ZrBeSi [P6$_3$/mmc] / DFT (PBEsol) / ω$_{log}$: 29.2 meV / λ × mean-squared phonon energy: 186 meV²
spinel cadmium gallium oxide / hybrid DFT (HSE06) / calculated energy gap: 3.41 eV [experiment: band gap = 3.5 eV (powder, diffuse reflectance)]
Na$_2$CdPb [F$\bar{4}$3m] / DFT (r2SCAN) / mean atomic volume: 25.0 Å³ per atom [experiment: volume = 25.22 Å³/atom (diffraction)]
NaTlO [R$\bar{3}$m] / a calculation of effective masses (r²SCAN on HSE06's structure, without spin-orbit coupling) / avg. m$_h$*: 2.16 m₀ / electron density-of-states effective mass: 0.30 m₀ / minimum directional electron effective mass: 0.24 m₀ / heaviest principal electron mass: 0.35 m₀ / energy of the next band above the CBM at the same k-point, relative to the CBM: 3.49 eV / density of states effective mass of holes m$_{dh}$: 12.41 m₀
portlandite (calcium dihydroxide) / HSE06+D3 / mean atomic volume: 10.4 Å³ per atom [experiment: volume = 10.96 Å³/atom (diffraction)]
Li$_2$In$_3$ [P4/mmm] / r²SCAN, for the best-conducting or the mean polarisation / lowest plasmon energy (best-conducting or mean polarization): 11.47 eV
LiAs3O4Cl2 [Pc] / r²SCAN+rVV10 / enthalpy of formation: -1.39 eV per atom
Bi$_{2}$IrZr$_{6}$ [P$\bar{6}$2m] / PBEsol with the coupling to phonons / electronic specific heat coefficient γ: 21.78 mJ/(mol K²)
Ba$_2$BiF$_4$ [R3m] / r²SCAN+rVV10 / net spin moment: 0.00 μB per atom
Ni2TiTe2 [P-3m1] / DFT (PBE) / mean atomic volume: 21.9 Å³ per atom
LaIrSi$_3$ [I4mm] / DFT (r2SCAN) / ρ(300 K): 27.0 micro-ohm cm
Li2BiInS4 [P2/c] / r²SCAN, of the electrons alone, at long wavelengths / refraction index: 3.031 / n$_{max}$ − n$_{min}$: 0.385